Computed values

HSE06 hybrid DFT predicts that Se4V3 (P-1) (+2.25% strain along the [100] axis, no transverse cell relaxation) (remark: doubtful) has a largest single-site spin moment (m_max) of 1.942 μB.

HSE06 hybrid DFT gives Cr2P2O7 (P21/c) a largest single-site spin moment (m_max) of 3.722 μB.

HSE06 hybrid DFT gives F6HfMn (R-3) a largest single-site spin moment (m_max) of 4.663 μB.

revM06 gives PbFCl-type FNdS a largest single-site spin moment (m_max) of 3.188 μB.

r2SCAN meta-GGA gives BaK2MnO8V2 (P-3m1) (-2% (11-20) biaxial strain) a largest single-site spin moment (m_max) of 4.434 μB, a strain-induced change in total energy of 6.263 meV per atom and a half-trace of the in-plane stress tensor (compression negative) of -3.298 GPa.

B3PW91 gives BiFeO3 (P4mm) (+2.4% strain along the [110] axis, no transverse cell relaxation) a largest single-site spin moment (m_max) of 4.032 μB. In experiments on unstrained BiFeO3 (rhombohedrally distorted perovskite, R3c), the ordered moment is 4.11 μB (single crystal, for Fe).

CAM-B3LYP predicts that Ca2I6Mn (P-31m) (under 2 GPa) has a largest single-site spin moment (m_max) of 4.523 μB.

HSE06 hybrid DFT predicts that CuMnRbTe2 (I-4m2) has a largest single-site spin moment (m_max) of 4.433 μB.

DFT (PBEsol) gives MnRu3W2 (P4/mmm) (remark: not the ground state; doubtful) a largest single-site spin moment (m_max) of 0.639 μB.

optPBE-vdW predicts that Ca2CrO6Sb (C2/m) (parallel magnetic moments) has a largest single-site spin moment (m_max) of 2.738 μB. Measurements on Ca2CrO6Sb (P21/c) find an ordered moment of 2.564 μB (for Cr, 2 K, neutron powder diffraction).

r2SCAN meta-GGA gives GdKTe2 (R-3m) (+1.5% [1-100] uniaxial strain) a largest single-site spin moment (m_max) of 6.783 μB.

r2SCAN+D3(BJ) gives C8H20AsLiO4 (C2/c) (under 3 GPa) (remark: doubtful: the result may have an error that comes from the set-up or the analysis) a largest single-site spin moment (m_max) of 0.933 μB.

HSE06 hybrid DFT gives Cr3S8Sn2 (C2/m) (in the Sn2Cr3Se8 lattice) a largest single-site spin moment (m_max) of 3.034 μB.

r2SCAN meta-GGA predicts that SnVF5 (Immm) (spins alternating (110) planes) has a largest single-site spin moment (m_max) of 1.623 μB.

r2SCAN+rVV10 predicts that C12H20CoN2O12 (C2/m) (under 1 GPa) has a largest single-site spin moment (m_max) of 2.673 μB.

HSE06 hybrid DFT gives CuNpOP (P4/nmm) a largest single-site spin moment (m_max) of 3.069 μB.